First-principles data

Q: What does r²SCAN-L give for Fe3C in P6322?
A: The mean density of states in a window of roughly ±0.4 eV centred on EF is 0.705 states/eV per atom, the spin polarization around the Fermi energy is -31.81 % and the largest single-site spin moment (m_max) is 2.087 Bohr magnetons.

Q: What does revPBE0 give for AgCuCdSnSe2S2 in P-4 (2 + 2 superlattice)?
A: The median optical excitation energy is 5.611 eV.

Q: What does HSE06 give for BeHgGe2As4 in I-4?
A: The volume per atom is 22.4 A^3/atom.

Task: estimate the OFR2 result for W4BC in P2/c (superlattice with 1/1 periodicity) (remark: doubtful: it includes the strain energy of another functional's geometry).
Answer: ΔHf -0.08 eV per atom

Q: What does r²SCAN give for YLuCr2O8 in Pmma (superlattice with 2/2 periodicity)?
A: The calculated density is 5.277 g cm⁻³, the average distance from each atom to its closest neighbor is 1.801 Å, the a is 7.080 Å, the b is 7.078 Å, the c lattice constant is 6.227 Å and the average distance between Y and its 8 nearest neighbours is 2.353 Å.

Q: What does r²SCAN give for tiemannite (mercury selenide)?
A: The volume per atom is 29.7 A^3/atom.
Experimentally, it has a volume of 28.15 Å³/atom (diffraction).

Q: What does PET-OMat-S (machine-learned potential) give for SnSiC in I-4m2?
A: The ΔHf is 0.59 eV per atom.

Task: estimate the AM05 result for WV4 in I4/m.
Answer: mean density of states in a window of roughly ±0.4 eV centred on EF 1.393 states/eV per atom